Simulation summary

Task: estimate the rVV10 result for Ti$_2$SnSSe$_5$ in P3m1, no. 156.
Answer: elastic constant C33 38.69 GPa, elastic constant C44 8.43 GPa and Poisson's ratio (Hill average) 0.277

Task: estimate the GAM result for Ca$_4$P$_2$ClBr in P2/m, no. 10 (remark: without LO-TO splitting).
Answer: top optical phonon 297 cm⁻¹

Q: What does HSE give for PbSi$_3$Ge$_4$ in Pm, no. 6?
A: The energy of formation is 0.14 eV per atom.

Q: What does PET-OMAD-S (machine-learned potential) give for Ca$_2$CdO$_3$ in P$\bar{3}$m1, no. 164 (remark: without LO-TO splitting)?
A: The top optical phonon is 482 cm⁻¹.

Q: What does HSE give for CuGa$_3$P$_2$S$_2$ in P$\bar{4}$m2, no. 115?
A: The energy of formation is -0.61 eV per atom.

Task: estimate the r²SCAN result for MnCo2Zn4 in R-3m (on the lattice of MnCo2Al4) (remark: doubtful: the cells may differ in a second way, such as a distortion that only some of them made, so their differences needn't come from the stated change; without LO-TO splitting).
Answer: top optical phonon 268 cm⁻¹

Q: What does PET-OMat-S (machine-learned potential) give for In$_4$P$_3$Sb in R3m, no. 160?
A: The lowest optical phonon at the zone centre (negative if imaginary) is 23.63 cm⁻¹.

Q: What does PET-MAD-S 1.6 (machine-learned potential) give for CsSn4Bi3 in P4/mmm (remark: doubtful: it relaxed to a cell whose proportions differ from the given one's by over 8%)?
A: The energy of formation is -0.03 eV per atom.

Q: What does r²SCAN give for GdCuMnGe$_2$ in I$\bar{4}$m2, no. 119?
A: The energy of formation is -0.56 eV per atom.

Task: estimate the HSE06+BSE result for chalcopyrite-type CuPN$_2$ (-3.6% uniaxial strain along [001]).
Answer: refractive index at 589 nm with excitons 2.421

Q: What does HSE06+D3(BJ) give for NaSbOCl$_4$ in C2/m, no. 12 (remark: doubtful)?
A: The hole mass (harmonic mean over directions) is 1.699 m_e.

Q: What does BEEF-vdW give for HgHfPd in P4/nmm, no. 129?
A: The energy of formation is -0.30 eV per atom.

As measured, CdGa2S4 (thiogallate, I-4) has a smallest direct gap of 3.25 eV (300 K, forbidden transition, optical).
Task: estimate the HLE16 result for CdGa$_2$S$_4$ in P$\bar{4}$2m, no. 111.
Answer: calculated smallest direct gap 2.765 eV

Task: estimate the GGA-PBEsol result for In$_2$Ga$_2$Sb$_3$As in P3m1, no. 156 (+1.5% biaxial strain in the (0001) plane).
Answer: density of states within about 0.2 eV of the Fermi level 0.085 states/eV per atom, energy relative to the unstrained cell 4.088 meV/atom and mean in-plane stress, positive in tension 1.419 GPa

Task: estimate the r²SCAN result for ScAgCuGa in F$\bar{4}$3m, no. 216.
Answer: density of states within about 0.2 eV of the Fermi level 0.334 states/eV per atom and mean Fermi velocity 6.376 10⁵ m/s

Task: estimate the MACE-MPA-0 (machine-learned potential) result for WNbMo$_3$ in R3m, no. 160.
Answer: lowest optical phonon at the zone centre (negative if imaginary) 167.6 cm⁻¹

Task: estimate the PET-MAD-S 1.6 (machine-learned potential) result for Ta$_2$W$_3$Ti$_2$ in R$\bar{3}$m, no. 166.
Answer: bulk modulus 175 GPa

When FePt (P4/mmm) is measured, the volume is 13.80 Å³/atom (diffraction).
Q: What does r²SCAN-L give for L10 FePt?
A: The volume is 14.0 Å³ per atom.

Q: What does GGA-PBEsol give for Pt2CuGa2 in P-3m1?
A: The elastic constant C33 is 265.2 GPa, the elastic constant C44 is 33.24 GPa, the Poisson's ratio (Hill average) is 0.409, the longitudinal speed of sound in a polycrystal is 4.045 km/s, the transverse speed of sound in a polycrystal is 1.588 km/s and the elastic Debye temperature is 214.4 K.

Task: estimate the GGA-PBEsol result for RbKMgCl$_4$ in I4mm, no. 107.
Answer: lowest optical phonon at the zone centre (negative if imaginary) 52.35 cm⁻¹, mean electronic relative permittivity 2.633, long-wavelength refractive index (mean over directions) 1.623 and birefringence (extraordinary less ordinary index) -0.012

Experiment gives unstrained AgAlS2 (I-42d) a band gap of 3.13 eV (single crystal, room-temperature gap).
Q: What does r²SCAN+D3(BJ) give for AgAlS$_2$ in P3m1, no. 156 (+0.5% biaxial strain in the (10-10) plane)?
A: The calculated smallest direct gap is 2.380 eV.

Experiment gives HfO2 (P21/c) a volume of 11.53 Å³/atom (diffraction).
Task: estimate the GGA-PBEsol result for HfO2 in P42/nmc.
Answer: volume 11.0 Å³ per atom

Task: estimate the r²SCAN result for Sn$_2$GeSiO$_8$ in C2/m, no. 12.
Answer: volume 10.3 Å³ per atom

Task: estimate the TASK result for Li$_2$SrPbSb$_2$ in P$\bar{3}$m1, no. 164 (remark: doubtful).
Answer: mean electron mass 0.22 electron masses